{"compound": "LiRbO", "space_group": "Pnma, #62", "method": "r2SCAN", "calculated smallest direct band-gap energy Eg,dir [eV]": 3.05}
{"compound": "beta-HgCu2I4", "lab value": "density = 6.116 g/cm³ (tetragonal (red)); HgCu2I4 (I-42m): band gap = 1.96 eV (film, optical measurement)", "method": "HSE06+D3", "calculated smallest direct band-gap energy Eg,dir [eV]": 1.86, "density ρ [g/cm3]": 6.39, "energy relative to competing phases [meV per atom]": -2}
{"compound": "Zn6Cd4Ba5O15", "space_group": "C2/m, #12", "method": "HSE06", "calculated smallest direct band-gap energy Eg,dir [eV]": 2.78}
{"compound": "corundum-type Nb2Mg4O9", "method": "r2SCAN", "calculated smallest direct band-gap energy Eg,dir [eV]": 4.16}